Computed values

anisotropic Eliashberg theory in r2SCAN gives monoclinic Ac3ThBi4 in C2/m a Tc (anisotropic Eliashberg, r2SCAN) of 0.0 K.

anisotropic Eliashberg theory in r2SCAN gives monoclinic Hf3Ti2TaN6 in Cm a Tc (anisotropic Eliashberg, r2SCAN) of 12.2 K.

anisotropic Eliashberg theory in r2SCAN gives tetragonal Co2Be9Al in P-4m2 a Tc (anisotropic Eliashberg, r2SCAN) of 0.0 K.

anisotropic Eliashberg theory in r2SCAN predicts that rhombohedral ScHf3N4 in R-3m has a Tc (anisotropic Eliashberg, r2SCAN) of 7.8 K.

anisotropic Eliashberg theory in r2SCAN gives trigonal V4Be2C5 in P-3m1 a Tc (anisotropic Eliashberg, r2SCAN) of 3.9 K.

anisotropic Eliashberg theory in r2SCAN predicts that cubic ThB12 in Fm-3m has a Tc (anisotropic Eliashberg, r2SCAN) of 0.0 K.

anisotropic Eliashberg theory in r2SCAN gives orthorhombic Ta2V3Ge in Cmcm a Tc (anisotropic Eliashberg, r2SCAN) of 6.9 K.

anisotropic Eliashberg theory in r2SCAN gives tetragonal Ni3H2Se in P4/nmm a Tc (anisotropic Eliashberg, r2SCAN) of 0.9 K.

anisotropic Eliashberg theory in r2SCAN predicts that monoclinic Y2PaRh2 in C2/c has a Tc (anisotropic Eliashberg, r2SCAN) of 3.7 K.

anisotropic Eliashberg theory in r2SCAN gives hexagonal Ac3Os in P6322 a Tc (anisotropic Eliashberg, r2SCAN) of 0.4 K.

anisotropic Eliashberg theory in r2SCAN gives hexagonal Rh6Sn5Bi in P-6 a Tc (anisotropic Eliashberg, r2SCAN) of 0.0 K.

anisotropic Eliashberg theory in r2SCAN predicts that orthorhombic Nb2Ge in Pnma has a Tc (anisotropic Eliashberg, r2SCAN) of 0.0 K. In experiments on Nb2Ge (phase not stated), the superconducting temperature is 1.9 K.

anisotropic Eliashberg theory in r2SCAN predicts that monoclinic Hf5TaC6 in C2/m has a Tc (anisotropic Eliashberg, r2SCAN) of 0.0 K.

anisotropic Eliashberg theory in r2SCAN predicts that W2Tc5Ge2 in I4/mmm has a Tc (anisotropic Eliashberg, r2SCAN) of 8.5 K.

anisotropic Eliashberg theory in r2SCAN predicts that Zr2Nb4Pb in I4/mmm has a Tc (anisotropic Eliashberg, r2SCAN) of 7.5 K.

anisotropic Eliashberg theory in r2SCAN predicts that Hf2Zr3Ir3 in P63/mcm has a Tc (anisotropic Eliashberg, r2SCAN) of 3.5 K.

anisotropic Eliashberg theory in r2SCAN gives orthorhombic LiPd3H4 in Pbam a Tc (anisotropic Eliashberg, r2SCAN) of 0.8 K.

anisotropic Eliashberg theory in r2SCAN predicts that ScTc2 in Fd-3m has a Tc (anisotropic Eliashberg, r2SCAN) of 13.6 K. Experiment gives ScTc2 (P63/mmc) a superconducting temperature of 10.9 K.

anisotropic Eliashberg theory in r2SCAN gives tetragonal ErPtGa5 in P4/mmm a Tc (anisotropic Eliashberg, r2SCAN) of 1.9 K.

anisotropic Eliashberg theory in r2SCAN gives RuBe4Al in F-43m a Tc (anisotropic Eliashberg, r2SCAN) of 0.6 K.

anisotropic Eliashberg theory in r2SCAN predicts that AlB2-type ScB2 has a Tc (anisotropic Eliashberg, r2SCAN) of 0.2 K.

anisotropic Eliashberg theory in r2SCAN gives orthorhombic Zr2Nb4In in Cmmm a Tc (anisotropic Eliashberg, r2SCAN) of 15.6 K.

anisotropic Eliashberg theory in r2SCAN gives hexagonal MgZnGa in P63mc a Tc (anisotropic Eliashberg, r2SCAN) of 1.8 K.

anisotropic Eliashberg theory in r2SCAN predicts that tetragonal Zr2Nb2In in I4/mmm has a Tc (anisotropic Eliashberg, r2SCAN) of 5.4 K.